Crystal, Symmetry, Theory, Remark, Average volume per atom [A^3/atom], experimental value
SbNbO₄, "P1̄, no. 2", GGA-PBEsol, doubtful: it relaxed to a cell whose proportions differ from the given one's by over 8%, 13.6, SbNbO4 (Pna21): volume 13.47 Å³/atom (diffraction)